compound & space group & system & measured & theory & result \\
\hline
Ti2ON2(1-31) slab & P1, No. 1 & - & - & r2SCAN & E_surf 1.24 J/m2 \\
LiNbO3-type zinc metastannate & R3c, No. 161 & - & - & r2SCAN & shear modulus G 84 GPa; E 221 GPa \\
Cs2Rb2PdTe2Cl2 & Cmcm, No. 63 & - & - & r2SCAN+rVV10 & atomic volume 34.2 Å³/atom \\
ordered WGe0.25Si1.75 & P4mm, No. 99 & - & - & r2SCAN & bulk modulus B0 228 GPa \\
Sr3TeS2 & Immm & (130) surface & - & r2SCAN+rVV10 & E_surf 0.49 J/m2 \\
In3Al2P5 & Imm2 & - & In3Al2P5 (alloy, P63mc): band gap 2.23 eV (nanostructure, 300 K, photoluminescence) & HSE06 & calculated minimum direct band gap 2.27 eV; D_calc 3.92 g/cm3; energy above the lowest-energy combination of other phases 9 meV atom⁻¹ \\
chalcopyrite BeSiAs2 & - & - & - & r2SCAN & net magnetization 0.00 μ_B/atom \\
Sc9Bi5O5 & P-1, No. 2 & - & - & r2SCAN+rVV10 & E_f -2.16 eV atom⁻¹ \\